Computed values

Task: estimate the SG4 result for CoRu$_{2}$Si$_{3}$Ti$_{3}$ in Amm2 (remark: doubtful: the cell and its end members may not have kept one structure).
Answer: energy of mixing from TiCoSi and TiRuSi in the P-62m structure 7.795 meV/atom

Q: What does DFT-PBEsol give for the point defect Pb$_{i}^{0}$ in Pb$_{3}$SeZr$_{5}$ in P6$_{3}$/mcm (36-site supercell)?
A: The density of states within about 0.4 eV of the Fermi level is 0.508 states/eV per atom.

Q: What does DFT-PBEsol give for Sr substituting for Zr in monoclinic ZrO2 in P21/c (1 in 8)?
A: The net spin moment of the cell is 2 μB and the largest spin moment on one atom is 0.413 μB.

Task: estimate the DFT (LDA) result for ZrS3 in P21/m.
Answer: mean electron mass 0.76 electron masses

Task: estimate the PET-OMat-S (machine-learned potential) result for Ge$_{2}$Pd$_{3}$Pt$_{4}$Si$_{2}$Ti in I4mm.
Answer: bulk modulus 156 GPa

Q: What does DFT-r2SCAN give for the (110) surface plane of AuCsSe$_{3}$U in Cmcm (d$_{slab}$ = 4.0 Å)?
A: The net moment is 0.3 μB per atom.

Task: estimate the DFT-PBEsol result for a neutral Rh vacancy (next to 2 Ni and 10 Rh) in Rh7Ni in Fm-3m (32-atom cell, Ni-rich).
Answer: defect formation energy 2.0 eV

Task: estimate the DFT-r2SCAN result for the point defect Vac$_{Si}^{0}$ in CHf$_{3}$Si in Cmcm (30-site supercell, all Δμ = 0 relative to the elemental phases).
Answer: defect formation energy 3.3 eV

Q: What does TPSS give for Al$_{3}$GaGe$_{4}$O$_{14}$ in P1 (remark: doubtful: it includes the strain energy of another functional's geometry)?
A: The energy of mixing from Al2Ge2O7 and Ga2Ge2O7 in the C2/c structure is 1.312 meV/atom.

Task: estimate the DFT-HSE06 result for a two-dimensional (2D) nanosheet of CrCu$_{2}$Se$_{4}$ in P$\bar{4}$2m (number of layers: 1).
Answer: electron affinity 4.4 eV

Q: What does r²SCAN+rVV10 give for the point defect I$_{Se}$ (site 3 of 3) in MoSe$_{3}$Te$_{5}$W$_{3}$ in Cm (1 in every 6 substituted)?
A: The lattice constant a is 28.88 Å, the lattice constant b is 3.454 Å, the lattice constant c is 6.019 Å, the mean distance from the doped site to its 3 nearest neighbours is 2.807 Å and the change in volume per atom is 1.966 %.

Q: What does DFT-HSE06 give for AgCa$_{2}$CuF$_{2}$Te$_{2}$ in P$\bar{4}$m2 (remark: doubtful: it includes the strain energy of another functional's geometry)?
A: The energy of mixing from CaCuTeF and CaAgTeF in the P4/nmm structure is 17.27 meV/atom.

Q: What does DFT-HSE06 give for the (11$\bar{2}$0) surface plane of Al$_{2}$Hf$_{3}$Nb in P$\bar{3}$m1 (d$_{slab}$ = 9.5 Å) (remark: doubtful: it includes the strain energy of another functional's geometry)?
A: The surface energy is 2.0 J/m².

Task: estimate the r²SCAN+D3(BJ) result for Ag$_{2}$CdGeS$_{3}$Te in P1 (remark: doubtful: it includes the strain energy of another functional's geometry).
Answer: energy of mixing from Ag2CdGeTe4 and Ag2CdGeS4 in the I-4 structure 19.00 meV/atom

Q: What does rev-vdW-DF2 give for the (100) surface plane of GaScTa in P4/nmm (d$_{slab}$ = 9.7 Å)?
A: The work function is 3.8 eV.

Task: estimate the HISS+SOC result for BaLaNO in Pmc2$_{1}$.
Answer: calculated widest gap near the Fermi level 2.422 eV, calculated gap between filled and empty levels 2.422 eV, shear modulus (Hill average) 12.35 GPa, Young's modulus (Hill average) 34.22 GPa and Poisson's ratio (Hill average) 0.385

Q: What does RS-DDH give for the point defect P$_{Mg}$ in rock-salt magnesium selenide (1 in every 16 substituted) (remark: doubtful)?
A: The calculated widest gap near the Fermi level is 1.361 eV.
In experiments on undoped MgSe (zincblende, F-43m), the band gap is 4.0 eV.

Task: estimate the DFT-r2SCAN result for Ag$_{2}$Al$_{2}$SSe$_{3}$ in C2.
Answer: volume 24 Å³ per atom

Q: What does DFT-PBEsol give for MgPb$_{3}$Se$_{5}$Sn in Cm?
A: The volume is 26 Å³ per atom.

Q: What does r²SCAN+D4 give for Al$_{2}$Se$_{4}$Te in I4/m?
A: The hole mass (harmonic mean over directions) is 0.979 m_e.

Task: estimate the N12 result for alpha-nickel(II) molybdate in C2/m.
Answer: largest spin moment on one atom 1.480 μB
Measurements on it find an ordered moment of 1.45 μB (for Ni, 1.5 K, neutron powder diffraction).

Task: estimate the SCAN result for the point defect Vac$_{Se}^{0}$ (next to 1 Ga and 3 Rh) in a sheet of GaRhSe$_{3}$ (20-site supercell) (remark: doubtful).
Answer: electron affinity 4.5 eV

Task: estimate the DFT-r2SCAN result for the (001) surface plane of CoGeZr in Pnma (d$_{slab}$ = 10.7 Å).
Answer: mean distance to the nearest neighbour 2.474 Å, distance between the film's outermost nuclei 9.422 Å and shortest distance between two atoms 2.299 Å

Task: estimate the HISS result for the point defect Vac$_{Si}^{0}$ in GaPt$_{4}$Si in P4/mmm (24-site supercell).
Answer: density of states within about 0.4 eV of the Fermi level 0.263 states/eV per atom